MgZnO2 in P3m1 by PBEsol+D3 -> volume per atom 9.4 Å³ per atom
PbSnSSe in #25 by PET-OMat-S (machine-learned potential) -> volume per atom 28.2 Å³ per atom
HfTa in Cmmm by PBE -> volume per atom 20.0 Å³ per atom
AlGa2P2As in #44 by GFN1-xTB (tight binding) -> volume per atom 22.4 Å³ per atom
Sn3SiGe4 in #8, -0.5% biaxial strain parallel to (001) by MACE-MPA-0 (machine-learned potential) -> volume per atom 27.2 Å³ per atom
VSn2NbSe8 in P2/m by PBE+D3(BJ) -> volume per atom 23.0 Å³ per atom
zinc metasilicate in #8, +1% axial strain in the [001] direction by rigid-ion Morse (force field) -> volume per atom 10.1 Å³ per atom [experiment: unstrained ZnSiO3 (C2/c): volume = 11.05 Å³/atom (diffraction)]
ZrSiC2 in P3m1, P3m1 order with 38% unlike pairs by PET-OMat-S+D3(BJ) (machine-learned potential) -> volume per atom 13.2 Å³ per atom
Al3B5N8 in #44 by PBE+D3(BJ) -> volume per atom 10.4 Å³ per atom
Zr2CN in Pnma by PBEsol -> volume per atom 12.3 Å³ per atom
rutile tin(IV) oxide in #136 by r²SCAN -> volume per atom 12.0 Å³ per atom [experiment: volume = 11.92 Å³/atom (diffraction)]
Pd2Ni2GeSi in #187 by PBEsol -> volume per atom 12.8 Å³ per atom
L12 MnPt3 by PBEsol -> volume per atom 14.5 Å³ per atom [experiment: volume = 14.80 Å³/atom (diffraction)]
Cd4Hg4S7Se in #6 by RPBE -> volume per atom 27.4 Å³ per atom
Cd3ZnTe2Se2 in #38 by Stillinger-Weber (force field) -> volume per atom 29.3 Å³ per atom
Sc5In2N7 in Immm by PBEsol -> volume per atom 11.6 Å³ per atom